Computed values

MoMn2B4 (Immm)
functional: phonons alone in PBEsol, with the spins held in order, at 300 K
intrinsic (phonon-limited) resistivity ρ at 300 K: 13.12 μΩ-cm
phonon-limited electron mean free path at 300 K: 15.1 nm

NiCuSn2 (Pmma)
functional: DFT (r2SCAN)
net magnetic moment μ: 0.00 μ_B/atom

Cs2AgInCl6 double perovskite (Fm-3m)
functional: r²SCAN+rVV10
highest Γ-point phonon frequency without LO–TO splitting: 294 cm^-1
phonon frequency ω of the strongest Raman-active mode with 120 < ω < 400 cm⁻¹: 294 cm^-1
Raman efficiency of the most intense line between 120 and 400 cm⁻¹: 1640.4 10⁻⁹ per cm and steradian
total Raman efficiency S_tot in the 120–400 cm⁻¹ window without LO lines: 1679.5 10⁻⁹ per cm and steradian
integrated intensity of the dominant Raman line in the 120 to 400 cm⁻¹ window normalised to the sum over all lines above 50 cm⁻¹ (LO lines excluded): 97 %
experiment: highest zone-centre phonon = 298 cm⁻¹ (powder, Raman spectroscopy)

Mg2Zn2TeSe3 (Amm2)
functional: r²SCAN+rVV10
enthalpy of formation: -1.01 eV per atom